Zr8Si3Ge [P422] was studied in MACE-MPA-0 (machine-learned potential), where its volume equals 19.5 Å³/atom.
MgCuN [P4₂/mmc, no. 131] was studied in sX-LDA, where its calculated smallest direct gap equals 0.993 eV.
Within PET-OMat-S (machine-learned potential), Mo₃Ni₂ [C2/m, no. 12] is found to have a formation energy of 0.00 eV/atom.
Within PBEsol+SOC, FeCo₂Rh [I4̄m2, no. 119] (at 4 gigapascals) is found to have a density of states within about 0.2 eV of the Fermi level of 1.433 states/eV per atom, a largest spin moment on one atom of 2.640 μB and a largest orbital moment on one atom, in size of 0.085 μB.
FrRb₂TaO₄ [I4̄2m, no. 121] was studied in MS1, where its calculated smallest direct gap equals 3.842 eV.
Ba₂GaAl [R3m, no. 160] was studied in r²SCAN+D3(BJ) (remark: without LO-TO splitting), where its highest zone-center phonon frequency equals 296 cm-1.
Experiment gives unstrained LuPO4 (I41/amd) a band gap of 8.3 eV. zircon-type lutetium(III) phosphate [I4₁/amd, no. 141] (uniaxially strained by -3% along [001]) was studied in sX-LDA, where its calculated smallest direct gap equals 7.941 eV.
Experiment gives Zr3Sn (Pm-3n) a volume of 22.31 Å³/atom (diffraction). Zr3Sn [P63/mmc] was studied in r²SCAN, where its volume equals 22.3 Å³/atom.
Sr8PtAu [C2/m] was studied in DFT-LDA, where its density of states within about 0.4 eV of the Fermi level equals 0.906 states/eV per atom.
InGa₂PSb₂ [P3m1, no. 156] (at 6 gigapascals) was studied in HSE, where its density of states within about 0.2 eV of the Fermi level equals 0.041 states/eV per atom.
GeSiC₂ [P6̄m2, no. 187] (uniaxially strained by +0.5% along [11̄00]) was studied in rev-vdW-DF2, where its volume equals 15.1 Å³/atom.
Within HSE, Mg₂Si₂PSbAs₂ [C2, no. 5] is found to have a volume of 24.1 Å³/atom.
Within PET-OMAD-S (machine-learned potential), β1-trinickel silicide (uniaxially strained by +2% along [110]) is found to have an energy relative to the unstrained cell of 3.523 meV/atom and a uniaxial stress, positive in tension of 5.174 GPa.
Within evGW0@r²SCAN, NaGeSb [P6₃mc, no. 186] (-1% (0001) biaxial strain) is found to have a calculated smallest direct gap of 1.436 eV.
Sr₄La₂AlInO₂ [I4/mmm, no. 139] was studied in GGA-PBEsol, where its lowest optical phonon at the zone centre (negative if imaginary) equals -31.81 cm⁻¹.
Within r²SCAN+SOC, LaAuGa [Imm2, no. 44] is found to have a density of states within about 0.4 eV of the Fermi level of 0.442 states/eV per atom.
Within GGA-PBEsol, Ga₂Sc₂AlN₅ [R3m, no. 160] (at 3 gigapascals) is found to have a volume of 9.8 Å³/atom.
germanium disulphide [I4̄2d, no. 122] (uniaxially strained by -1.2% along [110]) was studied in r²SCAN (remark: without LO-TO splitting), where its highest zone-center phonon frequency equals 404 cm-1.
Sc₂SiGeO₇ [Cm, no. 8] was studied in evGW0@r²SCAN, where its calculated band gap equals 7.94 eV.
Within PET-OMAD-S (machine-learned potential), LaInSe2 [Amm2] is found to have a bulk modulus of 53 GPa.
Within PET-MAD-S 1.6 (machine-learned potential), In₃Al₂SbS₆ [C2/m, no. 12] is found to have a lowest optical phonon at the zone centre (negative if imaginary) of -40.03 cm⁻¹.
ScPdNi4 [F-43m] (-1.5% uniaxial strain along [110]) was studied in GGA-PBEsol, where its density of states within about 0.2 eV of the Fermi level equals 1.139 states/eV per atom, its energy relative to the unstrained cell equals 2.126 meV/atom and its uniaxial stress, positive in tension equals -3.740 GPa.
Within HSEsol, Ga3NAs2 [P3m1] (+2.4% biaxial strain in the (10-10) plane) is found to have a calculated band gap of 0.00 eV.
TiPdCoGa [F4̄3m, no. 216] was studied in HSE, where its formation energy equals -0.75 eV/atom.